DFT results

compound  space group  theory  result  experimental value
YNiGa  Pnma  DFT-r2SCAN  formation energy -0.66 eV/atom  -
Rb2CuRhBr6  Fm-3m  r²SCAN+rVV10  net magnetic moment 0.00 μB/atom  -
LiOsWO6  Pbcn  HSE06+D3  formation energy -1.62 eV/atom  -
FeNbTe2  P2_1/c  r²SCAN+rVV10  volume 23.8 Å³/atom  volume = 22.91 Å³/atom (293 K, diffraction)
NSO3F3  P1  r²SCAN+D4  formation energy -0.94 eV/atom  -
Rb2Be2O3  Pnma  r²SCAN+rVV10  net magnetic moment 0.00 μB/atom  -
HfGa2  I4_1/amd  DFT-r2SCAN  volume 17.2 Å³/atom  volume = 17.36 Å³/atom (diffraction)
thortveitite-type Zn2P2O7  -  DFT-HSE06  net magnetic moment 0.00 μB/atom  -